Computed values

Q: What does LAK give for demicheleite-(I) (BiSI)?
A: The calculated band-gap energy is 2.4 eV.
Measurements on it find a band gap of 1.59 eV.

Q: What does RPBE+D3 give for InAlN2(010) surface in Pmn21 (17.7 Å thick layer)?
A: The calculated band-gap energy is 0.0 eV.
As measured, Al0.5In0.5N (alloy, wurtzite, P63mc) has an optical gap of 2.56 eV (film, sputtered on sapphire, degenerate n-type 10^20-10^21 cm-3, Burstein-Moss shifted).

Q: What does PBEsol give for the (11-20) surface of CoPd in R-3m (9.2 Å film)?
A: The calculated band-gap energy is 0.0 eV.
In the lab, bulk Pd0.5Co0.5 (alloy) shows a band gap of 0 eV (metallic, no gap).

Q: What does LDA give for Mg3Zn2O5(100) surface in C2/m (8.7 Å thick layer)?
A: The calculated band-gap energy is 0.2 eV.

Q: What does PBE give for a (10-11) film of LaGa2 (about 9 Å thick, with Ag for the outermost Ga)?
A: The calculated band-gap energy is 0.0 eV.

Task: estimate the PBE result for the (11-20) surface of HfSi in P63/mmc (9.3 Å film).
Answer: calculated band-gap energy 0.0 eV

Q: What does PBE give for TiNbC in P3m1?
A: The calculated band-gap energy is 0.0 eV.

Task: estimate the PBE0@PBE result for Cs3TaO8 in I-42m.
Answer: calculated band-gap energy 6.6 eV

Task: estimate the r²SCAN+rVV10 result for NaCl-type YAs.
Answer: calculated band-gap energy 0.0 eV

Q: What does HSE06@PBE give for the (11-20) surface of GaAlSb2 in R3m (8.6 Å film)?
A: The calculated band-gap energy is 1.1 eV.

Task: estimate the WC result for a two-dimensional crystal of CdCl2-type CoCl2 in R-3m (3 monolayers).
Answer: calculated band-gap energy 0.2 eV
As measured, CoCl2 (R-3m) has a band gap of 3.9 eV (film, 1 layer, scanning tunnelling spectroscopy at low temperature).

Q: What does PBE0@PBE give for Mg2PBr(11-20) surface in R3m (8.5 Å thick layer)?
A: The calculated band-gap energy is 2.6 eV.

Task: estimate the PBEsol+D3(BJ) result for BiSbS3 in P21/m.
Answer: calculated band-gap energy 0.4 eV

Task: estimate the optB86b-vdW result for Cd4ZnS3Se2(100) surface in Imm2 (8.2 Å thick layer).
Answer: calculated band-gap energy 1.6 eV

Task: estimate the PBE+D4 result for Al2B2N2AsP in Pmm2.
Answer: calculated band-gap energy 0.0 eV

Q: What does LDA give for SrPbS2O6 in Pm?
A: The calculated band-gap energy is 3.5 eV.

Q: What does revPBE+SOC give for α-GeTe(11-20) surface in R3m (6.2 Å thick layer)?
A: The calculated band-gap energy is 0.4 eV.
When bulk GeTe (R3m) is measured, the optical gap is 0.5 eV.

Task: estimate the PBE result for HfZrCN in P21/m.
Answer: calculated band-gap energy 0.0 eV

Q: What does PBE give for GeSn5N8 in Pm (remark: doubtful: the gap is so narrow that the bands may be crossed or inverted)?
A: The calculated band-gap energy is 0.1 eV.

Q: What does HSE06 give for Ti2N2O in Cmc21?
A: The calculated band-gap energy is 3.2 eV.

Q: What does HSE03 give for ScGaO3 in R3c?
A: The calculated band-gap energy is 5.4 eV.

Task: estimate the vdW-DF-C09 result for CdAg in P4/mmm.
Answer: calculated band-gap energy 0.0 eV
In the lab, CdAg (Pm-3m) shows a band gap of 0 eV (metallic, no gap).

Q: What does WC give for NiAs-type NiS(11-20) surface (8.5 Å thick layer)?
A: The calculated band-gap energy is 0.0 eV.
In the lab, bulk NiS (hexagonal NiAs-type, low-temperature phase, P63/mmc) shows a band gap of 0.15 eV (single crystal, optical reflectivity).

Task: estimate the LDA result for Si2N2O in Cmc21.
Answer: calculated band-gap energy 5.0 eV

Q: What does PBE give for the (11-20) surface of HfTiC2 in R-3m (9.4 Å film)?
A: The calculated band-gap energy is 0.0 eV.

Task: estimate the r2SCAN result for SiGeO4 in C2221.
Answer: calculated band-gap energy 5.0 eV

Q: What does HSE06 give for the (010) surface of LiCoF4 in P21/c (9.6 Å film) (remark: not the ground state)?
A: The calculated band-gap energy is 3.7 eV.

Q: What does PW91 give for tetragonal SnP?
A: The calculated band-gap energy is 0.0 eV.

Q: What does PBE+D3(BJ) give for a two-dimensional crystal of HfZr2Se6 in R-3 (1 ML)?
A: The calculated band-gap energy is 0.4 eV.

Task: estimate the HSE06@PBE result for β-Ga2O3.
Answer: calculated band-gap energy 3.6 eV
Experimentally, it has a band gap of 4.8 eV (approximate).

Q: What does PBE give for FeRu(110) surface in P4/mmm (9.1 Å thick layer) (remark: doubtful)?
A: The calculated band-gap energy is 0.0 eV.

Task: estimate the PBE+D3(BJ) result for a two-dimensional crystal of MnC2O6 in P21/c (1 ML).
Answer: calculated band-gap energy 1.7 eV